{"compound": "CoNi3SiGe", "space_group": "P-6m2, #187", "method": "LDA", "formation enthalpy [eV atom⁻¹]": -0.43}
{"compound": "C8H22N2O20", "space_group": "P-1, #2", "system": "at a pressure of 1.5 GPa", "method": "DSH", "remark": "doubtful: the cell's symmetry or starting geometry may have kept it from a lower structure", "calculated minimum direct band gap [eV]": 7.500, "measured": "C8H22N2O20 (P-1) at ambient pressure: optical gap = 4.01 eV"}
{"compound": "NpH2", "space_group": "Fm-3m, #225", "method": "rVV10", "remark": "not the ground state", "density of states within about 0.2 eV of the Fermi energy [states/eV per atom]": 1.246, "Fermi-surface average of v_F [10⁵ m/s]": 1.428, "degree of spin polarisation around E_F [%]": 69.99, "maximum local spin moment [μ_B]": 3.072}
{"compound": "Al6TeSe2S3", "space_group": "P3m1, #156", "method": "r²SCAN+D3(BJ)", "formation enthalpy [eV atom⁻¹]": -0.82}
{"compound": "NbIrSi", "space_group": "F-43m, #216", "method": "PET-OMat-S (machine-learned potential)", "aggregate compressional wave velocity V_P [km s⁻¹]": 5.769, "isotropic aggregate V_S [km s⁻¹]": 3.063, "Debye temperature from elastic constants [K]": 391.9}
{"compound": "WCoFe6", "space_group": "Fmmm", "method": "PBEsol+DMFT", "largest long-lived d-shell local moment in the paramagnetic state [μ_B]": 0.693, "largest instantaneous d-shell moment m_inst [μ_B]": 1.943, "quasi-particle mass in units of the bare band mass": 1.840}
{"compound": "Pd7Au2", "space_group": "P-31m, #162", "method": "EAM (force field)", "bulk modulus B_0 [GPa]": 183}
{"compound": "ordered RhIn0.25Al0.75", "space_group": "P4/mmm, #123", "system": "under biaxial strain of -3% in the (001) plane, other dimensions fixed", "method": "r2SCAN", "avg. NN distance r_NN [Å]": 2.561, "d_min(Al–first shell) [Å]": 2.535, "maximum distance from Al to its first-shell neighbors [Å]": 3.097}
{"compound": "LaIr2GeSi", "space_group": "I4mm", "method": "PBEsol", "formation enthalpy [eV atom⁻¹]": -0.94}
{"compound": "Mn6SiGeC2", "space_group": "I-42m", "method": "BEEF-vdW", "magnetic moment per atom [μ_B/atom]": 1.20}
{"compound": "W2ZrS5Te", "space_group": "Cm, #8", "method": "r²SCAN+D3(BJ)", "cell volume per atom [A^3/atom]": 21.0}
{"compound": "P3Cl14Br", "space_group": "I4/m", "system": "-2% uniaxial strain along [110]", "method": "HSE06", "average electron effective mass [m_0]": 0.66}
{"compound": "V2Sn3S6Se4", "space_group": "P3m1, #156", "method": "r²SCAN+rVV10", "formation enthalpy [eV atom⁻¹]": -0.65}
{"compound": "NbRu5NiAl5", "space_group": "I-4m2, #119", "method": "r²SCAN+rVV10", "density of states within about 0.4 eV of the Fermi energy [states/eV per atom]": 0.423}
{"compound": "CsIBr", "space_group": "C2/m, #12", "system": "ordered C2/m structure with 100% unlike-atom pairs", "method": "LDA", "average electron effective mass [m_0]": 3.85}
{"compound": "Tl2GeSe3", "space_group": "P-1, #2", "method": "SOGGA", "calculated minimum direct band gap [eV]": 0.965, "measured": "band gap = 1.7 eV (triclinic)"}
{"compound": "CuAg4", "space_group": "Immm, #71", "method": "r²SCAN+rVV10", "density of states within about 0.2 eV of the Fermi energy [states/eV per atom]": 0.242}
{"compound": "Lu3O", "space_group": "P63/mcm", "method": "HSE06", "bulk modulus B_0 [GPa]": 73}
{"compound": "NiGe2", "space_group": "C2/m", "method": "PBEsol", "cell volume per atom [A^3/atom]": 14.8}
{"compound": "VW4Ge3", "space_group": "I4/mcm", "method": "PET-OMAD-S (machine-learned potential)", "lowest q = 0 optical phonon frequency ν_opt (minus sign if imaginary) [1/cm]": 79.33}
{"compound": "CrNi3Te4", "space_group": "R3m, #160", "system": "parallel spin alignment", "method": "HISS", "magnetic moment per atom [μ_B/atom]": 0.13}
{"compound": "VPdPt", "space_group": "Fmm2", "method": "r2SCAN", "density ρ [g/cm³]": 13.69, "avg. NN distance r_NN [Å]": 2.675, "unit-cell edge length a [Å]": 5.437, "cell length b [Å]": 7.570, "c [Å]": 16.62}
{"compound": "AgAuNiIn", "space_group": "P3m1, #156", "method": "PET-OMat-S (machine-learned potential)", "Hill shear modulus [GPa]": 20.60, "isotropic Young's modulus in the Voigt–Reuss–Hill (VRH) scheme [GPa]": 57.52, "stiffness matrix element C11 [GPa]": 98.36, "stiffness matrix element C12 [GPa]": 76.23, "stiffness matrix element C13 [GPa]": 91.00, "stiffness matrix element C33 [GPa]": 167.4}
{"compound": "YFeIn", "space_group": "C2/m, #12", "system": "at a pressure of 8 GPa", "method": "HSE06", "remark": "doubtful: it relaxed to a cell whose proportions differ from the given one's by over 8%", "cell volume per atom [A^3/atom]": 20.6}